First-principles data

compound, symmetry, case, theory, remark, calculated bandgap [eV], experiment
TiGe2O6, #5, -, PBE0, -, 6.8, -
FeCuC2O6, #148, under biaxial strain of -1.5% in the (0001) plane, PBE+D2, doubtful: the gap is so narrow that the bands may be crossed or inverted, 0.0, -
ordered In0.5Al0.5N, #156, under biaxial strain of -2% in the (0001) plane, GW (G0W0@PBE), -, 1.6, "In0.5Al0.5N (alloy, wurtzite, P63mc): optical gap = 2.56 eV (film, sputtered on sapphire, degenerate n-type 10^20-10^21 cm-3, Burstein-Moss shifted)"
ordered NiSe0.5Te0.5, -, two-dimensional crystal, hybrid DFT (HSE06), -, 0.0, -
cubic Laves phase Al2Ca, -, at p = 2 GPa, LAK, -, 0.0, -
TiGeO4, #47, -, DFT (PBEsol), -, 1.2, -
TlCu2Se2, #139, +3% [100] uniaxial strain, DFT (PBE), -, 0.0, -
rock-salt PbTe, -, -, hybrid DFT (HSE06), -, 1.1, "band gap = 0.29 eV (NaCl type, at L)"
BaTiNi2Sb2, R3m, +2% uniaxial strain along [0001], DFT (PBEsol), -, 0.0, -
BaPbSn2O6, Pmm2, +2% biaxial strain in the (100) plane, DFT (PBE), -, 0.3, -
orthorhombic tridymite (SiO2), #20, under biaxial strain of -1% in the (001) plane, hybrid DFT (HSE06), -, 7.3, "unstrained SiO2 (quartz, P3121): band gap = 9.3 eV (single crystal, 298 K, indirect)"
NaCl-type LiI, -, at p = 3 GPa, hybrid DFT (HSE06), -, 5.3, LiI (Fm-3m) at ambient pressure: band gap = 6.4 eV